Calculated properties

- Sr2Au2ZnSi5 (space group Amm2), +1% uniaxial strain along [100]: r2SCAN meta-GGA cell parameter a 6.338 Å, b-axis length 6.181 Å, unit-cell edge length c 10.11 Å, mass density 6.500 g/cm³, average nearest-neighbor distance ⟨dNN⟩ 2.677 Å, shortest bond length from Zn to its first coordination sphere 2.597 Å
- α-quartz GeO2 (space group P3121), +6.75% shear strain between [1-100] and [11-20]: GGA-PBEsol minimum optical phonon frequency ω_min at the Γ point (imaginary modes negative) 111.7 cm⁻¹, mean electronic dielectric constant ε∞ 3.217, directionally averaged long-wavelength refractive index 1.794; vs lab value: unstrained GeO2 (P42/mnm): electronic permittivity = 4.4 (along c); unstrained GeO2 (quartz, P3121): refractive index = 1.735
- Ca2AuO2Br (space group R-3m): GGA-PBEsol (remark: without LO-TO splitting) highest phonon wavenumber at q = 0 (without LO–TO splitting) 602 cm⁻¹
- CaYC4 (calcium yttrium carbide) (space group Cmmm): PET-MAD-S 1.6 (machine-learned potential) (remark: without LO-TO splitting) highest phonon wavenumber at q = 0 (without LO–TO splitting) 1831 cm⁻¹